First-principles data

| Crystal | Symmetry | Case | Method | Remark | Result | lab value |
|---|---|---|---|---|---|---|
| Ba2MgO3 | Immm, No. 71 | - | WC | - | effective mass of electrons 0.49 m₀ | - |
| C2HfZr | P4/mmm, No. 123 | - | PET-OMAD-S (machine-learned potential) | - | G_VRH 147.2 GPa; Young's modulus (Voigt–Reuss–Hill average) 362.4 GPa; elastic tensor component C11 416.4 GPa; elastic tensor component C12 171.3 GPa; elastic tensor component C13 85.54 GPa; elastic tensor component C33 500.3 GPa | - |
| Ba2IrZnN | P4/mmm | +2% uniaxial strain along [110] | N12 | - | volume per atom 24.9 A^3/atom | - |
| O18Se3Te5 | R3, No. 146 | - | LDA | doubtful: it includes the strain energy of another functional's geometry | ΔEf -1.17 eV/atom | - |
| CuInNi2 | Pmmm, No. 47 | - | SevenNet-0 (machine-learned potential) | - | volume per atom 13.4 A^3/atom | - |
| Ca4FeN2NiPt2 | I4/mmm, No. 139 | - | HSE06 | doubtful | magnetization M 0.19 Bohr magnetons per atom | - |
| Rb2TeSOF4 | Cm | - | r²SCAN+D4 | - | one-third of the trace of the high-frequency dielectric tensor 2.521; n∞ (orientational average) 1.588 | - |
| K4AuHCl2 | P2/m | - | HSE06 | - | frequency of the lowest Γ-point optical mode (negative values denote imaginary frequencies) 36.72 cm-1 | - |
| AlCu2 | P-3m1, No. 164 | - | PET-OMAD-S (machine-learned potential) | - | volume per atom 12.3 A^3/atom | - |
| CaPt2Zr2 | I4/mmm, No. 139 | - | HSE06 | without LO-TO splitting | highest phonon wavenumber at q = 0 (without LO–TO splitting) 233 cm-1 | - |
| Al3Co4Ge | P4/mmm, No. 123 | (001) plane strained biaxially by -2% | optB86b-vdW | - | computed bandgap 0.00 eV | - |
| InPb | P4/mmm, No. 123 | - | SevenNet-0 (machine-learned potential) | - | ΔEf -0.01 eV/atom | InPb (alloy, Fm-3m): formation enthalpy 2.594 kJ/mol (315 K, liquid tin solution calorimetry) |